At the HISS level, Pb3Sn2S3Se2 (space group R-3m) (remark: doubtful) shows a harmonic mean of the directional hole effective masses of 0.097 m0. According to PBEsol, PdRbKH2 (space group Cmcm) has a cell volume per atom of 21.5 Å³ per atom. According to DD-r2SCANH, In2Te2BrI (space group Cm) has a calculated band gap Eg of 2.59 eV. At the r²SCAN level, Zn2CdMg3Se6 (space group P1) shows a cell volume per atom of 25.4 Å³ per atom. According to r²SCAN, KSbS2 (space group C2/c) has a minimum optical phonon frequency ω_min at the Γ point (imaginary modes negative) of 50.36 cm⁻¹, an average lattice thermal conductivity at room temperature of 1.335 W/mK and an isotopically pure lattice thermal conductivity κ_pure at room temperature, averaged over x, y and z of 1.339 W/mK. Experimentally, it has a thermal conductivity of 1.58 W/(m K) (300 K). At the SevenNet-0 (machine-learned potential) level, InCu4Ag (space group F-43m) shows a cell volume per atom of 14.4 Å³ per atom. According to r2SCAN+rVV10, SnPbS4 (space group P21/c) has a calculated band gap Eg of 0.00 eV. According to CHGNet 0.3.0 (machine-learned potential), Al4AsS3 (space group I4/mmm) (under uniaxial strain of +1.2% in the [001] direction) (remark: without LO-TO splitting) has a top zone-centre optical mode of 303 cm⁻¹. At the PBEsol level, CoFeMn2Ba2P4 (space group C222) (P = 9 GPa) (remark: without LO-TO splitting) shows a top zone-centre optical mode of 468 cm⁻¹. At the r²SCAN level, Cu2Sn3Al (space group Fmm2) (under uniaxial strain of -2.4% in the [010] direction) shows a maximum first-shell Sn–neighbour separation r_max of 3.519 angstrom and a ⟨ε⊥⟩ of 0.842 %. At the r²SCAN level, C5Si3 (space group Amm2) (remark: without LO-TO splitting) shows a top zone-centre optical mode of 978 cm⁻¹. At the r²SCAN level, Sr2TaNbF14 (space group Pm) (+1.5% biaxial strain in the (001) plane) shows a calculated band gap Eg of 5.43 eV. At the PBEsol level, IrFeRbAs2 (space group I-4m2) (remark: doubtful) shows a ΔE_mix vs. I4/mmm RbIr2As2 and I4/mmm RbFe2As2 of 0.018 meV atom⁻¹. At the PBEsol level, ordered Ge0.375Si0.625 (space group R3m) shows a cell volume per atom of 21.0 Å³ per atom. At the rSCAN level, CaAl2C2 (space group P-3m1) shows a harmonic mean of the directional hole effective masses of 0.466 m0. At the PBEsol level, CsTlIn2I4 (space group P2/m) (remark: without LO-TO splitting) shows a top zone-centre optical mode of 82 cm⁻¹. According to PET-OMAD-S (machine-learned potential), ZnMoPt6 (space group P4/mmm) has a ΔEf of -0.34 eV atom⁻¹. At the LDA level, Au3AgPd4 (space group R-3m) shows a DOS near EF (about ±0.4 eV) of 0.794 states/eV per atom. According to GW (G₀W₀@r2SCAN), Zn3BeTe4 (space group P-4m2) has a calculated band gap Eg of 2.88 eV. At the MS1 level, ordered PbGe0.4Si0.6 (space group R3m) (remark: doubtful: it includes the strain energy of another functional's geometry) shows a ΔEf of 0.37 eV atom⁻¹. At the PBEsol level, AlGaInP3 (space group Cmc21) shows a cell volume per atom of 21.9 Å³ per atom. At the PBEsol level, Cu2SrBaSi2 (space group P-3m1) shows a c-axis resistivity scaling figure of merit (ρ0λ) of 54.18 10⁻¹⁶ Ω m². According to MACE-MPA-0 (machine-learned potential), Sn2ZnMgO6 (space group Imm2) has a Hill-averaged shear modulus GH of 24.27 GPa, a Hill Young's modulus EH of 65.10 GPa, a maximum phonon frequency at Γ (simulation cell) of 686.6 cm⁻¹, a ΔE_mix vs. Amm2 ZnSnO3 and Amm2 MgSnO3 of -0.216 meV atom⁻¹, an isotropic Poisson ratio (VRH) of 0.341 and a longitudinal sound velocity vl (polycrystalline) of 4.991 km/s. According to r²SCAN, InSb (space group Cmcm) (remark: doubtful: the k-mesh, or the interpolation on it, may be too coarse; without LO-TO splitting) has a top zone-centre optical mode of 160 cm⁻¹. Measurements on InSb (F-43m) find a highest zone-centre phonon of 179.5 cm⁻¹ (300 K, THz-TDS and far-FTIR reflectivity).